Calculated properties

ordered GeSe0.75S0.25, two-dimensional crystal
functional: HSE06
calculated largest gap near E_F: 1.772 eV
calculated energy separation between the highest filled and lowest empty states: 1.772 eV

SnSi4C5 (R3m), P substituting for C (site 4 of 5), 1 in 20
functional: GFN1-xTB (tight binding)
calculated largest gap near E_F: 1.008 eV
calculated energy separation between the highest filled and lowest empty states: 0.000 eV

LiSrN (P42/mmc), neutral Sr interstitial, 24-atom cell
functional: PBE
calculated largest gap near E_F: 0.297 eV
calculated energy separation between the highest filled and lowest empty states: 0.000 eV

In2GaAlO6 (Cm, #8)
functional: HSEsol
calculated largest gap near E_F: 3.343 eV
calculated energy separation between the highest filled and lowest empty states: 3.343 eV

ordered Sn0.125Si0.375Ge0.5 (Pmm2, #25), Si_Sn (q = 0), 32-atom cell
functional: optB88-vdW
calculated largest gap near E_F: 0.341 eV
calculated energy separation between the highest filled and lowest empty states: 0.341 eV

Ga3V3N8 (Pm), neutral H interstitial, 28-atom cell
functional: revTPSS
calculated largest gap near E_F: 0.686 eV
calculated energy separation between the highest filled and lowest empty states: 0.000 eV

Zr2Sn2S7Se (Cm), neutral Zr vacancy (next to 5 S and 1 Se), 24-atom cell
functional: LDA
calculated largest gap near E_F: 0.531 eV
calculated energy separation between the highest filled and lowest empty states: 0.531 eV

alpha-cristobalite silica (P41212, #92), Li_i (q = 0), 24-atom cell
functional: rSCAN
calculated largest gap near E_F: 5.979 eV
calculated energy separation between the highest filled and lowest empty states: 0.000 eV
experimental value: undoped SiO2 (quartz, P3121): band gap = 9.0 eV (approximate)

ordered Mg0.5Zn0.5O (Pmmn, #59)
functional: LDA
calculated largest gap near E_F: 2.184 eV
calculated energy separation between the highest filled and lowest empty states: 2.184 eV
experimental value: Mg0.5Zn0.5O (alloy): band gap = 4.5 eV (film, metastable solid solution)

ordered Ge0.5Si2.5N4 (Pm, #6), V_N (q = 0) (site 2 of 8), 28-atom cell
functional: HSE06
calculated largest gap near E_F: 1.808 eV
calculated energy separation between the highest filled and lowest empty states: 1.186 eV
total spin magnetic moment of the cell: 0.999 μB
highest spin magnetic moment among all atomic sites: 0.227 μB

CdH2O2, N_O in a sheet, 1 in 14
functional: HSE06+D3(BJ)
remark: doubtful
calculated largest gap near E_F: 1.641 eV
total spin magnetic moment of the cell: 1 μB

La3YO6 (P3m1), neutral Cu interstitial, 30-atom cell
functional: LDA
calculated largest gap near E_F: 1.931 eV
calculated energy separation between the highest filled and lowest empty states: 0.000 eV

2H-MoSe2 (P63/mmc)
functional: B3LYP
calculated largest gap near E_F: 1.706 eV
calculated energy separation between the highest filled and lowest empty states: 1.706 eV
experimental value: band gap = 1.09 eV (2H, bulk)

ordered Hf0.5Zr0.5O2 (P-4m2, #115)
functional: rev-vdW-DF2
calculated largest gap near E_F: 4.240 eV
calculated energy separation between the highest filled and lowest empty states: 4.240 eV

1T-tin diselenide, Hf_Sn, under -1% of biaxial strain in the (0001) plane, 1 in 9
functional: HSE06@PBE
calculated largest gap near E_F: 1.209 eV
calculated energy separation between the highest filled and lowest empty states: 1.209 eV
experimental value: undoped SnSe2 (P-3m1): band gap = 1.02 eV

β-silicon nitride
functional: HSE06
calculated largest gap near E_F: 5.787 eV
calculated energy separation between the highest filled and lowest empty states: 5.787 eV
experimental value: Si3N4 (c (cubic), Fd-3m): band gap = 4.8 eV

Sc3InGaN5 (Cm), Y substituting for Sc (site 3 of 3), 1 in 9
functional: PBEsol
calculated largest gap near E_F: 1.004 eV
calculated energy separation between the highest filled and lowest empty states: 1.004 eV

cubic barium stannate (Pm-3m, #221)
functional: WC
calculated largest gap near E_F: 0.351 eV
calculated energy separation between the highest filled and lowest empty states: 0.351 eV
experimental value: band gap = 3.1 eV (perovskite)

baddeleyite-type TaNO, As_O, 1 in 8
functional: PBE
calculated largest gap near E_F: 1.143 eV
calculated energy separation between the highest filled and lowest empty states: 0.000 eV
experimental value: undoped TaNO (P21/c): band gap = 2.4 eV

wurtzite cadmium sulfide
functional: HSE06
calculated largest gap near E_F: 2.275 eV
calculated energy separation between the highest filled and lowest empty states: 2.275 eV
experimental value: band gap = 2.4 eV (295 K)

ordered Mg0.25Zn0.75Te (P-43m, #215), Ga_Zn, 16.7% Ga
functional: PBE
calculated largest gap near E_F: 0.423 eV
calculated energy separation between the highest filled and lowest empty states: 0.000 eV
experimental value: undoped Mg0.25Zn0.75Te (alloy, F-43m): band gap = 2.4 eV (UV-vis-NIR transmittance)

CdZnIn4O8 (F-43m, #216)
functional: B3LYP
calculated largest gap near E_F: 3.019 eV
calculated energy separation between the highest filled and lowest empty states: 3.019 eV

GeSi3O8 (Cmmm), neutral O vacancy (site 2 of 3), 24-atom cell
functional: HSE06@PBE
calculated largest gap near E_F: 4.234 eV
calculated energy separation between the highest filled and lowest empty states: 4.234 eV

Zr2GeSiO8 (Cmm2, #35)
functional: LDA
calculated largest gap near E_F: 2.308 eV
calculated energy separation between the highest filled and lowest empty states: 2.308 eV

AgCuGa2O4 (P-6m2), neutral Ga interstitial, 32-atom cell
functional: PBE
calculated largest gap near E_F: 0.206 eV
calculated energy separation between the highest filled and lowest empty states: 0.000 eV

ordered Ge0.8Si0.2 (I-4m2, #119)
functional: MS2
calculated largest gap near E_F: 0.666 eV
calculated energy separation between the highest filled and lowest empty states: 0.666 eV
experimental value: Ge0.8Si0.2 (alloy, Fd-3m): band gap = 0.86 eV (single crystal)

SnSiO4 (Cmmm)
functional: PBE0@PBE
calculated largest gap near E_F: 4.769 eV
calculated energy separation between the highest filled and lowest empty states: 4.769 eV

molybdenum disulfide, Fe_Mo in a sheet, 8.33% Fe
functional: LDA
calculated largest gap near E_F: 0.757 eV
calculated energy separation between the highest filled and lowest empty states: 0.000 eV

rock-salt strontium selenide (Fm-3m, #225), Se_i (q = 0), 32-atom cell
functional: PBE
calculated largest gap near E_F: 2.013 eV
calculated energy separation between the highest filled and lowest empty states: 2.013 eV
experimental value: undoped SrSe (NaCl type, Fm-3m): optical gap = 3.73 eV (300 K, absorption edge)

beta-gallium selenide, Zn_Ga, 1 in 16
functional: LDA
calculated largest gap near E_F: 0.284 eV
calculated energy separation between the highest filled and lowest empty states: 0.000 eV
experimental value: undoped GaSe (hexagonal, P63/mmc): band gap = 2.09 eV

MoW3S8 (Imm2)
functional: HSE06@PBE
remark: doubtful: the step to a band edge, which was taken from another method's bands, may not hold here
calculated largest gap near E_F: 1.351 eV
calculated energy separation between the highest filled and lowest empty states: 1.351 eV
experimental value: Mo0.25W0.75S2 (alloy, P63/mmc): optical gap = 1.9 eV (1 layer, reflectance contrast at room temperature)

H2Al2SO3, V_S (q = 0) in a sheet, 32-atom cell
functional: HSE06@PBE
calculated largest gap near E_F: 4.000 eV
calculated energy separation between the highest filled and lowest empty states: 4.000 eV